Formula  Space group  Theory  Result  observed
wurtzite BAs  P63mc  rSCAN  theoretical band gap 1.34 eV  BAs (cubic (zinc blende), F-43m): band gap 1.82 eV (single crystal, 300 K, UV-visible absorption)
tetragonal AlGa2NAs2  No. 119  DFT-PBEsol  lowest optical phonon at the zone centre (negative if imaginary) 71.42 cm⁻¹  -